First-principles data

Calculations on CdSnO2 (Pm) (fixed MgSnO2 cell) with PBE+D3(BJ) yield a N(E) within ~0.4 eV of EF of 0.089 states/eV per atom. Calculations on Sn2Pd (I4/mmm) with rev-vdW-DF2 (remark: without LO-TO splitting) yield an ω_max(Γ) of 122 cm⁻¹. Calculations on Nb3Mo3RhAl (Pmm2) with PET-OMat-S (machine-learned potential) yield a formation energy per atom of -0.20 eV/atom. Calculations on ScAl2N3 (P3m1) ((0001)-plane biaxial strain: +2%) with revTPSS yield an energy relative to the unstrained structure of 10.05 meV atom⁻¹ and an avg. in-plane stress (+ = tension) of 6.917 GPa. With r²SCAN, we obtain for HfCo3P2 (P6/mmm) (remark: doubtful) a formation energy per atom of -0.61 eV/atom. With PBE, we obtain for rhombohedral barium titanium oxide ((0001)-plane biaxial strain: -1.5%) an electron band mass of 1.47 mₑ. When unstrained BaTiO3 (phase not stated) is measured, the electron mass is 10 m_e (smallest effective mass, slightly oxygen-deficient). Calculations on MnPt2CoB2 (Cm) with PBEsol yield a V/N of 10.6 Å³/atom. With PBEsol, we obtain for ordered Na0.5Li0.5FeF3 (Amm2) (-1% axial strain in the [001] direction) a V/N of 10.6 Å³/atom. Calculations on PbCaSb4O12 (P-31m) (+1% uniaxial strain along [1-100]) with PET-MAD-S 1.6 (machine-learned potential) yield a V/N of 14.2 Å³/atom. With PBEsol, we obtain for In2SbCl (Pmn2_1) (-1% axial strain in the [010] direction) a cell parameter a of 4.526 Å, a b-axis lattice constant of 9.154 Å, a lattice parameter c of 5.520 Å, a crystallographic density Dx of 5.617 g cm⁻³, an avg. NN distance rNN of 2.701 Å and a minimum first-shell distance around In of 2.596 Å. Calculations on 1T-chromium diselenide ((0001)-plane biaxial strain: +1.5%) with LDA yield a magnetic moment per atom of 0.73 Bohr magnetons per atom. With optB88-vdW, we obtain for NbReS2Se2 (P3m1) a N(E) within ~0.2 eV of EF of 0.775 states/eV per atom and a largest single-site spin moment (m_max) of 0.001 Bohr magnetons. With LDA, we obtain for VSn2Se6 (P-3m1) (shear strain of +2.25% between the [11-20] and [0001] directions) a magnetic moment per atom of 0.13 Bohr magnetons per atom. Calculations on Co2Ni2Al3 (R-3m) ((0001)-plane biaxial strain: +2.4%) with PBEsol (remark: doubtful) yield a magnetic moment per atom of 0.01 Bohr magnetons per atom. Calculations on Sc2AlGaO6 (R3) with BLYP (remark: doubtful: it includes the strain energy of another functional's geometry) yield a formation energy per atom of -3.16 eV/atom. With LDA, we obtain for a sheet of tantalum(IV) telluride a workfunction of 4.71 eV. With PET-OMAD-S (machine-learned potential), we obtain for WO3 (P-421m) (-1.2% biaxial strain in the (001) plane) a V/N of 13.8 Å³/atom. Measurements on unstrained WO3 (P21/c) find a volume of 13.24 Å³/atom (diffraction). Calculations on BaCaTiNbO6 (P4mm) (pressurized to 15 GPa) with PET-MAD-S 1.6 (machine-learned potential) yield a V/N of 11.8 Å³/atom. With HSE06, we obtain for ScGe2SbS5 (P3m1) a calculated energy gap of 1.06 eV. Calculations on Mn2CoGaN (P4/mmm) with PBE yield a V/N of 10.7 Å³/atom. Calculations on ordered SnZr0.5Ti0.5O3 (Amm2) with PBE yield a formation energy per atom of -2.37 eV/atom. With rVV10, we obtain for HfVSi2 (Cmmm) (fixed TiVSi2 cell) a calculated energy gap of 0.00 eV. Calculations on a sheet of MgPbO2 (ε_biax = +2% in plane) with GLLB-SC yield a calculated energy gap of 4.00 eV. Calculations on GeHf5N8 (Pm) with PET-OMAD-S+D3(BJ) (machine-learned potential) yield a lowest optical-branch frequency at the BZ center (negative for an imaginary mode) of 70.29 cm⁻¹.